## W5Re2 (C2/m), (110) surface, 4.3 Å film
GGA-PBEsol results
surface energy: 3.50 J/m^2

## hexagonal diamond silicon, (10-10)-oriented surface, slab thickness 6.7 Å, H-passivated
GGA-PBE results
ionisation energy: 4.72 eV

## indium gallium telluride InGaTe2, Hg substitutional on Ga in a sheet, 1 out of 9
HSE results
calculated largest energy gap near the Fermi level: 1.424 eV
calculated ε(lowest unoccupied) − ε(highest occupied): 0.273 eV
highest spin magnetic moment among all atomic sites: 0.070 μ_B

## cubic magnesium thiochromite (Fd-3m, #227), Pd substitutional on Cr, 12.5% Pd doping
r²SCAN results
total spin magnetic moment of the cell: 20 μ_B
highest spin magnetic moment among all atomic sites: 3.067 μ_B

## orthorhombic cobalt palladium arsenide CoPdAs (Pnma, #62), (010)-oriented surface, film thickness 3.7 Å
GGA-PBEsol results
work function: 4.78 eV

## In2GaAl3P6 (Cm)
GGA-PBEsol results
K0: 79 GPa

## rhombohedral AlGa4P2As3 (R3m, #160), (11-20)-oriented surface, film thickness 3.9 Å
GGA-PBEsol results
electron affinity (EA): 3.77 eV

## rhombohedral ZrHfN2Cl2 (R3m, #160), nanosheet, 1-layer
PBE+D3(BJ) results
ΔEf: -1.94 eV per atom

## cubic magnesium telluride (Fm-3m, #225), (001)-oriented surface, film thickness 14.9 Å
HSEsol results
ionisation energy: 5.45 eV

## trigonal yttrium scandium gallium nitride Y2Sc3GaN6 (P3m1, #156), Ba substitutional on Y (site 2 of 2), 1 out of 8
GGA-PBEsol results
cell parameter a: 3.261 Å
c-axis lattice parameter: 15.82 Å
avg. dopant–NN distance (6 neighbors): 2.545 Å
change in average atomic volume: 1.969 %

## monoclinic GaIn3Te2Se2 (C2, #5), (100)-oriented surface, film thickness 12.2 Å
HSE results
remark: doubtful: the cells may differ in a second way, such as a distortion that only some of them made, so their differences needn't come from the stated change
ionisation energy: 5.32 eV

## monoclinic magnesium zinc sulfide Mg2Zn3S5 (Cm, #8), Se substitutional on S (site 1 of 5), 1 out of 15
HSE06@PBE results
calculated largest energy gap near the Fermi level: 3.437 eV
calculated ε(lowest unoccupied) − ε(highest occupied): 3.437 eV

## zircon-type YAsO4 (I41/amd), (110) surface, 5.0 Å film
r²SCAN results
ionisation energy: 7.92 eV

## Au2CuSn3 (R-3c)
GGA-PBEsol results
lowest Γ-point phonon frequency excluding acoustic modes (imaginary reported as negative): 44.81 1/cm

## Cd2Bi2O4BrCl (Pm)
PBE+D3 results
calculated band gap Eg: 2.78 eV

## Janus SnSSe (P3m1), sheet, 5 layers
HSE06@PBE results
calculated band gap Eg: 0.88 eV
measured: SnSSe (alloy, P-3m1): band gap 1.59 eV (nanostructure, diffuse reflectance)

## orthorhombic lanthanum titanium silicide LaTiSi2 (Pmn21, #31), (100)-oriented surface, film thickness 9.3 Å
GGA-PBE results
DOS within ~0.2 eV of EF: 0.783 states/eV per atom

## hexagonal tungsten molybdenum carbide WMo2C3 (P-6m2, #187)
optB88-vdW results
DOS within ~0.4 eV of EF: 0.218 states/eV per atom

## Hg2MgZn3Se6 (P1)
GGA-PBEsol results
harmonic mean of the directional hole effective masses: 0.146 m_0
ΔE_mix vs. Imm2 HgZn2Se3 and Imm2 HgMg2Se3: 4.241 meV atom⁻¹

## Hf2SnS6 (C2/m)
rev-vdW-DF2 results
harmonic mean of the directional hole effective masses: 0.653 m_0

## PtNiSi2 (Pmn21), Fe substituting for Ni, 1 in 8
r²SCAN results
DOS within ~0.4 eV of EF: 0.246 states/eV per atom

## monoclinic MoSSe (Cm, #8)
DFT-LDA results
calculated largest energy gap near the Fermi level: 0.618 eV
calculated ε(lowest unoccupied) − ε(highest occupied): 0.618 eV
measured: MoSSe (P3m1): band gap 1.96 eV (film, 1 layer, 13 K, scanning tunnelling spectroscopy)

## tetragonal intermetallic MnFeCoNi5 (P4/mmm, #123), neutral vacancy on the Co sublattice, supercell of 32 atoms
GGA-PBEsol results
mean radial displacement of the defect's first coordination shell (positive outward): -0.025 Å
largest host-atom relaxation distance: 0.033 Å

## AgCuIn4 (I422), neutral Cu vacancy, 24-atom cell
optB88-vdW results
DOS within ~0.4 eV of EF: 0.415 states/eV per atom

## ThPd4Al8 (I4/mmm), Zn substituting for Pd, 25% Zn
r²SCAN results
DOS within ~0.4 eV of EF: 0.283 states/eV per atom

## tetragonal ZrHfSiGeO8 (I-4m2, #119), neutral vacancy on the O sublattice (next to 1 Ge), 36-atom simulation cell, with respect to the elemental phases
r²SCAN results
remark: doubtful: it includes the strain energy of another functional's geometry
formation energy: 3.87 eV

## rhombohedral Ga5P3As2 (R3m, #160)
GGA-PBE results
cell parameter a: 3.960 Å
c-axis lattice parameter: 48.52 Å
crystallographic density Dx: 4.472 g/cm³
average nearest-neighbor distance ⟨dNN⟩: 2.403 Å
minimum atomic pair distance r_min: 2.384 Å

## boron arsenide, O substitutional on As in a sheet, 1 out of 16
GGA-PBE results
remark: doubtful
total spin magnetic moment of the cell: 0.999 μ_B

## monoclinic TaSi3C2Ge2 (Pm, #6)
GGA-PBEsol results
DOS within ~0.4 eV of EF: 0.216 states/eV per atom

## monoclinic Cd2Li4SiGeO8 (C2, #5)
DFT-LDA results
calculated band gap Eg: 2.49 eV

## orthorhombic GaIn3P2As2 (Pmm2, #25), neutral vacancy on the As sublattice (next to 4 In), supercell of 32 atoms
GGA-PBEsol results
mean radial displacement of the defect's first coordination shell (positive outward): -0.261 Å
largest host-atom relaxation distance: 0.532 Å

## BC8 tin
optB86b-vdW results
DOS within ~0.2 eV of EF: 0.292 states/eV per atom